GGA-PBE gives spinel magnesium thioaluminate a static dielectric constant κ of 10.7.
GGA-PBE predicts that LaSi2NbO8 (I-4m2, no. 119) has a static dielectric constant κ of 20.3.
GGA-PBE gives potassium trifluorozincate fluoroperovskite a static dielectric constant κ of 10.1. Experimentally, it has a static permittivity of 8.85.
GGA-PBE gives ordered Mg0.25Zn0.75S (P-43m, no. 215) a static dielectric constant κ of 8.7.
PBE+D3(BJ) gives ordered MgBr0.5Cl1.5 (Cm, no. 8) a static dielectric constant κ of 5.6.
GGA-PBE gives tetragonal zirconium oxide a static dielectric constant κ of 84.2. Experiment gives it a static permittivity of 26 (tetragonal, ceramic, 298 K, at 100 kHz).
GGA-PBE gives cubic SrSnO3 (Pm-3m) (remark: doubtful) a static dielectric constant κ of 90.0. Experiment gives SrSnO3 (perovskite, Pnma) a static permittivity of 18 (ceramic, 293 K, at 1 MHz).
GGA-PBE gives α-sodium tetrathiophosphate a static dielectric constant κ of 9.8.
GGA-PBEsol predicts that Zn2HfO4 (Fd-3m) has a static dielectric constant κ of 12.5.
GGA-PBE predicts that zinc-blende ZnS (F-43m) has a static dielectric constant κ of 9.3. In the lab, ZnS (F-43m) shows a static permittivity of 8.4 (cubic).
GGA-PBEsol gives Sr2ZnTeO6 (Fm-3m, no. 225) (remark: doubtful) a static dielectric constant κ of 26.7. In experiments on Sr2ZnTeO6 (C2/m), the static permittivity is 14.1 (powder).
GGA-PBEsol predicts that caesium hexafluorotitanate (Cs2TiF6) (P-3m1, no. 164) has a static dielectric constant κ of 8.6.
GGA-PBEsol predicts that SiGeC2 (P-4m2) has a static dielectric constant κ of 10.8.
GGA-PBE predicts that ordered In0.5Al1.5O3 (R3, no. 146) has a static dielectric constant κ of 12.3.
GGA-PBE gives ordered Cs0.5K1.5Se3 (Cm, no. 8) (remark: doubtful) a static dielectric constant κ of 10.1.
GGA-PBEsol predicts that Pb2HfTiO6 (P4mm) has a static dielectric constant κ of 153.8.
GGA-PBEsol predicts that ordered Sn0.5Ge0.5O2 (I41md, no. 109) (remark: doubtful) has a static dielectric constant κ of 16.4.
GGA-PBEsol predicts that Ca4Sb2Se (P-6m2, no. 187) (remark: doubtful) has a static dielectric constant κ of 15.6.
r²SCAN gives ordered Mg0.25Zn0.75F2 (Immm, no. 71) a static dielectric constant κ of 6.9.
r²SCAN predicts that Cs2LiGaH4F2 (C2/m) has a static dielectric constant κ of 8.2.
r²SCAN gives bismuthyl iodide (BiOI) (Pnma, no. 62) a static dielectric constant κ of 26.9.
GGA-PBE gives MgZnGeO4 (C2/m, no. 12) a static dielectric constant κ of 13.8.
GGA-PBEsol predicts that ScGa3O6 (R3) has a static dielectric constant κ of 16.8.
GGA-PBE predicts that ScInAl2O6 (R3, no. 146) has a static dielectric constant κ of 15.1.
GGA-PBEsol predicts that K2AlInTe4 (I-42m, no. 121) has a static dielectric constant κ of 11.0.
LDA predicts that ordered BaSe0.75S1.25 (P1, no. 1) (remark: doubtful) has a static dielectric constant κ of 11.6.
GGA-PBE gives InGaAl2N4 (Pm, no. 6) a static dielectric constant κ of 10.5.
GGA-PBEsol gives ordered K0.4Na0.6Cl (I4/mmm, no. 139) a static dielectric constant κ of 8.4.
r²SCAN gives MgCdZnO3 (Cm, no. 8) a static dielectric constant κ of 8.4.
r2SCAN+D3(BJ)-ATM gives tetragonal strontium zirconium oxide (I4/mcm, no. 140) a static dielectric constant κ of 42.3. As measured, SrZrO3 (Pnma) has a static permittivity of 30 (ceramic, at 11 GHz).
GGA-PBE gives Al2GaB3N3P3 (P31m, no. 157) (remark: doubtful) a static dielectric constant κ of 10.4.
GGA-PBEsol predicts that Ac4O4Br3Cl (I4mm) has a static dielectric constant κ of 13.8.